{"formula": "PbZnLi2O4", "sg": "#121", "case": "in the Li2CdPbO4 lattice", "xc": "PBEsol", "calculated Eg [eV]": 0.22}
{"formula": "CdMg3Te4", "sg": "#215", "case": "[111] axis strained uniaxially by -1.5%", "observed": "CdMg3Te4 (alloy, F-43m): band gap = 2.8 eV (film)", "xc": "r2SCAN", "calculated Eg [eV]": 2.34}
{"formula": "SnSi3", "sg": "Cmcm", "case": "on the lattice of GeSi3", "xc": "MS2", "calculated Eg [eV]": 0.42}
{"formula": "InGaAl2N4", "sg": "R-3m", "case": "+2% biaxial strain in the (0001) plane, other dimensions held", "xc": "LDA (VWN)", "calculated Eg [eV]": 1.60}